First-principles data

GGA-PBEsol gives monoclinic W-Os-Ir compound WOsIr2 (P2/m) a bulk modulus of 384 GPa.

r²SCAN predicts that the (100) surface of TaO (C2/m) has a work function of 3.50 eV.

r2SCAN+rVV10 predicts that hexagonal lithium monoboride (LiB) (P63/mmc) has an energy of formation of -0.22 eV/atom.

r²SCAN gives cubic AcGaO3 (actinium gallium oxide) (Pm-3m) a shear modulus of 113 GPa and a Young's modulus of 283 GPa.

r²SCAN gives interstitial Ag in orthorhombic Tl2Ba21F48 (thallium barium fluoride) (Cmmm) a binding energy of one added Ag atom of 0.28 eV, a volume that one added Ag atom takes up of -1.1 Å³ and a change of the cell's net moment with one Ag atom added of 1 μB.

HSE gives Cs2AgH2I2F3 (C2) a computed band gap of 3.86 eV.

r²SCAN predicts that tetragonal ZrCo4B4 (zirconium cobalt boride) (P42/n) (spin polarisation off) has an energy of formation of -0.44 eV/atom.

r2SCAN+D4 gives GaTeI (P3m1) a net moment of 0.00 μB/atom.

r²SCAN gives Ir3Ge7 (Im-3m) a net moment of 0.00 μB/atom.

r²SCAN gives PdCu2Zn5 (I4/mmm) an energy of formation of -0.23 eV/atom.

r²SCAN gives tetragonal La4AlN3 (lanthanum aluminum nitride) (I4mm) a surface energy of the lowest termination of the easiest face of 0.74 J/m².

r2SCAN+U gives monoclinic ZnNi9O4(OH)8F4 (P2/m) an energy of formation of -1.41 eV/atom.

r2SCAN+U predicts that monoclinic Li9Mo13O24 (lithium molybdenum oxide) (C2/m) has a bulk modulus of 100 GPa.

HSE gives rhombohedral In2Se2S (R3m) a computed least direct gap of 1.62 eV and a computed band gap with spin-orbit coupling of 1.45 eV.

r²SCAN predicts that orthorhombic Y3Pa3Ge2Si9 (Pmma) has a shear modulus of 54 GPa and a Young's modulus of 140 GPa.

r²SCAN predicts that the (10-10) surface plane of hexagonal Tb6FeSb2 (terbium iron antimonide) (P-62m) has a work function of 3.08 eV.

r²SCAN predicts that cubic Sr2CoTaO6 (strontium cobalt tantalum oxide) (Fm-3m) has a net moment of 0.00 μB/atom.

r²SCAN gives Ir8Pt3Hg3CdGa3Al6 (Pmm2) a net moment of 0.00 μB/atom.

G0W0 from HSE06 with spin-orbit coupling gives monoclinic ordered CdGa0.5Al0.5AsS (P21) (start: HSE06) a computed band gap of 2.36 eV.

In experiments on CuTaO3 (R-3c), the band gap is 2.23 eV (powder, diffuse reflectance). HSE gives CuTaO3 (Pnma) a computed least direct gap of 2.20 eV.

r²SCAN predicts that orthorhombic K2Au3Te3 (potassium gold telluride) (Fdd2) has an energy of formation of -0.49 eV/atom.

r²SCAN gives orthorhombic NbMoFeCoSi2 (Pmn21) a bulk modulus of 211 GPa.

r²SCAN predicts that triclinic Li2Mo3Se4 (lithium molybdenum selenide) (P-1) has an energy of formation of -0.90 eV/atom.

r²SCAN predicts that tetragonal Ba3Nb8H2O11 (I4/mmm) has a volume of 14.2 Å³/atom.

Experiment gives RbI (cubic, Fm-3m) a formation enthalpy of -334 kJ/mol (298 K). r2SCAN+rVV10 gives orthorhombic rubidium iodide (RbI) (Cmcm) an energy of formation of -1.70 eV/atom.

BEEF-vdW, on RPBE's structures predicts that the (001) surface plane of orthorhombic Sr3Ir8Ge7Si (Amm2) has an adsorption energy of H by BEEF-vdW of 0.32 eV, an adsorption energy of CO by BEEF-vdW of -0.08 eV and an adsorption energy of H less that of CO by BEEF-vdW of 0.40 eV.

r2SCAN+rVV10 predicts that tetragonal CaY6ZrCON6 (P4/mmm) has an energy above competing phases of 40 meV/atom and a states at Fermi level of 0.03 per eV per atom.

r2SCAN+rVV10 predicts that orthorhombic ScSnS2Br (Pnma) has an energy of formation of -1.47 eV/atom.

r²SCAN predicts that 2H delafossite AuAlO2 has a net moment of 0.00 μB/atom.

r2SCAN+rVV10 gives monoclinic Al2Te5 (aluminum telluride) (C2/m) a density of 5.05 g/cm³, an energy above competing phases of -8 meV/atom and a cohesive energy of 3.24 eV/atom.

r2SCAN+rVV10 predicts that orthorhombic Ba2FeS4 (barium iron sulfide) (Pnma) has a volume of 25.4 Å³/atom.

r2SCAN+rVV10 gives cubic HgBe7Te8 (mercury beryllium telluride) (F-43m) a density of 5.55 g/cm³, an energy above competing phases of 43 meV/atom and a cohesive energy of 3.37 eV/atom.